DFT results

1. ordered CdBr₀.₂₅Cl₁.₇₅ in Pm: r2SCAN+D3(BJ) mass per unit volume 4.238 g/cm^3, mean nearest-neighbour (NN) spacing 2.651 Å, a-axis length 6.677 Å, cell parameter along the b axis 3.859 Å, c-axis lattice parameter 12.03 Å, conventional-cell β 100.6 °
2. SrCa₂TeSe₂ in Cm: DFT (PBEsol) (remark: doubtful: it relaxed to a cell whose proportions differ from the given one's by over 8%) longitudinal acoustic velocity (polycrystalline average) 4.371 km/s, transverse wave speed c_T in a polycrystalline solid 2.569 km/s, Debye temperature from elastic constants 276.9 K
3. Heusler TiCu₂Al, -3% uniaxial strain along [110]: r2SCAN meta-GGA cell volume per atom 13.2 Å³/atom; vs measured: unstrained TiCu2Al (Fm-3m): volume 13.66 Å³/atom (diffraction)
4. dimolybdenum nitride in R3̄m, at 8 GPa: PBEsol+DMFT max. long-lived d moment (PM state) 0.114 μB, instantaneous d-shell moment (maximum over sites) 1.735 μB, effective mass enhancement 1.131
5. B₅Al₂P₄As₃ in R3m: r2SCAN meta-GGA E_form -0.19 eV per atom
6. LaRuP in P6₃/mmc: DFT (PBEsol) (remark: without LO-TO splitting) highest-frequency Γ mode without LO–TO splitting 352 1/cm
7. niobium monoxide in Pm3̄m, -0.5% uniaxial strain along [111]: DFT (PBEsol) cell volume per atom 12.2 Å³/atom; vs measured: unstrained NbO (Pm-3m): volume 12.44 Å³/atom (diffraction)
8. BaAsO₃ in Fm3̄m: SevenNet-l3i5 (machine-learned potential) B_0 119 GPa
9. L12 Fe₃Ga, +2% biaxial strain in the (001) plane: DFT-LDA theoretical band-gap energy 0.00 eV
10. ordered Ga₀.₆Al₀.₄Bi in C2: PET-OMat-S (machine-learned potential) cell volume per atom 33.8 Å³/atom
11. BeAlGaTe₃Se in P1: PBEsol+D3 (remark: doubtful: it includes the strain energy of another functional's geometry) E_mix (ref. BeAl₂Te₃Se and BeGa₂Te₃Se, both P1) 1.974 meV/atom
12. GeSc₂STe₃ in R3m: rev-vdW-DF2 cell volume per atom 26.7 Å³/atom